DFT results

GFN1-xTB (tight binding) run on Pb7Se3Te4 (R-3m), [0001] axis strained uniaxially by +1.6% finished: cell volume per atom = 28.3 Å^3/atom
HSE run on TiScCaBaO6 (F-43m) finished: cell volume per atom = 12.9 Å^3/atom
r²SCAN run on GaAu4Ca2Ge3 (P-4m2) finished: cell volume per atom = 20.4 Å^3/atom
mBEEF run on FeCo2Ga (Fm-3m), +1.6% biaxial strain in the (001) plane finished: cell volume per atom = 11.5 Å^3/atom; vs measured: unstrained FeCo2Ga (Fm-3m): volume = 11.80 Å³/atom (diffraction)
GGA-PBEsol run on IrTa (Pm-3m) finished: cell volume per atom = 16.1 Å^3/atom; vs measured: IrTa (Pmma): volume = 15.47 Å³/atom (diffraction)
vdW-DF2 run on HfW2S8 (P-3m1) finished: cell volume per atom = 28.3 Å^3/atom
r²SCAN run on Pd3Te8 (R-3), P = 4 GPa finished: cell volume per atom = 24.3 Å^3/atom
GGA-PBEsol run on Al4Ni8Ti2ScZr (I4/mmm) finished: cell volume per atom = 13.0 Å^3/atom